First-principles data

DFT-PBEsol predicts that NiAs-type molybdenum mononitride (10-10) (#194) (10.0 Å thick) has an E_surf of 1.67 J/m².
PW91 predicts that Pt (platinum) (#225) has a cell volume per atom of 15.7 Å3/atom. As measured, it has a volume of 15.08 Å³/atom (diffraction).
DFT (LDA) gives barium calcium zinc nitride (BaCa₃Zn₂N₄) (#38) a cell volume per atom of 16.8 Å3/atom.
EAM (force field) predicts that the (010) face of Ti-Mo-Co compound TiMoCo (#46) (11.7 Å thick) has an E_surf of 2.08 J/m².